Simulation summary

We ran GFN1-xTB (tight binding) on 1T-TiS2 (P-3m1) (-2% uniaxial strain along [11-20]) (remark: doubtful: it relaxed to a cell whose proportions differ from the given one's by over 8%) and found that its average DOS within approximately ±0.2 eV of the Fermi level is 1.637 states/eV per atom, its average Fermi velocity is 0.491 10⁵ m/s, its strain energy per atom is 2.197 meV atom⁻¹ and its uniaxial stress (tension positive) is -2.019 GPa.

We ran HSE06 on rhombohedral Ba2Ni2In (R-3m, rhombohedral) (at 1 GPa) and found that its average DOS within approximately ±0.2 eV of the Fermi level is 0.787 states/eV per atom.

When tetragonal WCu4Al3 (I4/mmm, tetragonal) is calculated with r2SCAN+rVV10, the average DOS within approximately ±0.2 eV of the Fermi level is 0.308 states/eV per atom.

We ran PBEsol on cubic Ag3Ga (Pm-3m, cubic) (-0.8% biaxial strain in the (111) plane) and found that its average DOS within approximately ±0.2 eV of the Fermi level is 0.307 states/eV per atom, its average Fermi velocity is 11.47 10⁵ m/s, its strain energy per atom is 1.298 meV atom⁻¹ and its mean in-plane normal stress in the tension-positive convention is -1.525 GPa.

We ran PBEsol on monoclinic Cu2Lu2STe3 (C2, monoclinic) and found that its average DOS within approximately ±0.2 eV of the Fermi level is 0.043 states/eV per atom.

When cubic NbRu2Al (Fm-3m, cubic) (+1% uniaxial strain along [111]) is calculated with MS1, the average DOS within approximately ±0.2 eV of the Fermi level is 0.039 states/eV per atom, the strain energy per atom is 1.454 meV atom⁻¹ and the uniaxial stress (tension positive) is 3.389 GPa.

When SbBPAs (Pmm2) is calculated with LAK, the average DOS within approximately ±0.2 eV of the Fermi level is 0.164 states/eV per atom and the average Fermi velocity is 9.437 10⁵ m/s.

We ran LDA on orthorhombic Nb5Ge (Cmmm, orthorhombic) and found that its average DOS within approximately ±0.2 eV of the Fermi level is 0.836 states/eV per atom.

We ran r2SCAN on rhombohedral TaNb2Au6 (R-3m, rhombohedral) (at 2 GPa) and found that its average DOS within approximately ±0.2 eV of the Fermi level is 0.271 states/eV per atom.

When Al2In2PAs3 (C2/m) (+3.6% biaxial strain in the (001) plane, other dimensions held) is calculated with LDA, the average DOS within approximately ±0.2 eV of the Fermi level is 0.454 states/eV per atom.

We ran LDA (VWN) on hexagonal TiZnAl (P-6m2, hexagonal) and found that its average DOS within approximately ±0.2 eV of the Fermi level is 0.470 states/eV per atom and its average Fermi velocity is 3.424 10⁵ m/s.

When trigonal CaMn2P2 (P-3m1, trigonal) (+1.5% uniaxial strain along [0001], other dimensions held) is calculated with r2SCAN, the average DOS within approximately ±0.2 eV of the Fermi level is 0.670 states/eV per atom, the spin polarization P close to the Fermi level is -16.15 %, the maximum local spin moment is 3.039 Bohr magnetons, the strain energy per atom is 1.453 meV atom⁻¹ and the uniaxial stress (tension positive) is 1.726 GPa. Measurements on unstrained CaMn2P2 (P-3m1) find an ordered moment of 4.2 μB (single crystal, for Mn, 6 K, single-crystal neutron diffraction).

We ran HSE06 on tetragonal Au4Li (I4/mmm, tetragonal) and found that its average DOS within approximately ±0.2 eV of the Fermi level is 0.260 states/eV per atom.

We ran r2SCAN on orthorhombic TaPt2Cu (Pmmm, orthorhombic) and found that its average DOS within approximately ±0.2 eV of the Fermi level is 0.430 states/eV per atom and its average Fermi velocity is 6.353 10⁵ m/s.

We ran PBEsol on tetragonal SrMgAu2Sn (I-4m2, tetragonal) and found that its average DOS within approximately ±0.2 eV of the Fermi level is 0.535 states/eV per atom, its Hill-averaged shear modulus GH is 19.74 GPa, its Hill-averaged Young's modulus is 53.96 GPa, its elastic stiffness coefficient c11 is 82.84 GPa, its elastic stiffness coefficient c12 is 51.73 GPa and its elastic stiffness coefficient c13 is 61.49 GPa.

When VPt3 (Pm-3m) (+1.5% uniaxial strain along [001]) is calculated with HSE06, the average DOS within approximately ±0.2 eV of the Fermi level is 0.458 states/eV per atom, the spin polarization P close to the Fermi level is 51.31 %, the maximum local spin moment is 1.940 Bohr magnetons, the strain energy per atom is 2.516 meV atom⁻¹ and the uniaxial stress (tension positive) is 3.834 GPa. When unstrained VPt3 (phase not stated) is measured, the ordered moment is 1 μB (for V, 1.7 K, atomically ordered).